Simulation summary

compound & symmetry & case & functional & remark & result & experimental value \\
\hline
ordered Mg$_{0.25}$Zn$_{0.75}$O & Pmm2, no. 25 & neutral Mg vacancy, under -1% of biaxial strain in the (001) plane, 32-atom cell & DFT-LDA & - & calculated width of the largest electronic gap close to E$_F$ 1.442 eV; calculated ε(lowest unoccupied) − ε(highest occupied) 0.000 eV & Mg0.25Zn0.75O (alloy, wurtzite, P63mc): band gap 3.8 eV (film, 300 K, optical absorption) \\
H$_4$NF & P6$_3$mc, no. 186 & neutral H vacancy (site 2 of 2), 36-atom cell & PBE+D3(BJ) & - & calculated width of the largest electronic gap close to E$_F$ 4.384 eV; calculated ε(lowest unoccupied) − ε(highest occupied) 1.772 eV & - \\
W2SSe3 & P3m1 & - & HSEsol & - & calculated width of the largest electronic gap close to E$_F$ 1.342 eV; calculated ε(lowest unoccupied) − ε(highest occupied) 1.342 eV & - \\
In2PAs & I-42d & neutral P-on-As antisite, 32-atom cell & DFT (PBE) & - & calculated width of the largest electronic gap close to E$_F$ 0.354 eV; calculated ε(lowest unoccupied) − ε(highest occupied) 0.354 eV & - \\
HgZnSTe & R3m, no. 160 & neutral Te interstitial, 28-atom cell & PBE+D3 & doubtful & calculated width of the largest electronic gap close to E$_F$ 0.214 eV & - \\
BAl$_3$P$_2$As$_2$ & P3m1, no. 156 & neutral O interstitial, 32-atom cell & HSE06@PBE & - & calculated width of the largest electronic gap close to E$_F$ 1.325 eV; calculated ε(lowest unoccupied) − ε(highest occupied) 1.325 eV & - \\
ordered CdSe$_{0.25}$Te$_{0.75}$ & P3m1, no. 156 & S atom occupying a Te lattice site (site 1 of 3), 1 in 12 & HSE06@PBE & - & calculated width of the largest electronic gap close to E$_F$ 0.942 eV; calculated ε(lowest unoccupied) − ε(highest occupied) 0.942 eV & - \\
Te$_6$O$_{11}$Br$_2$ & Cmcm, no. 63 & - & HSEsol & - & calculated width of the largest electronic gap close to E$_F$ 3.604 eV; calculated ε(lowest unoccupied) − ε(highest occupied) 3.604 eV & - \\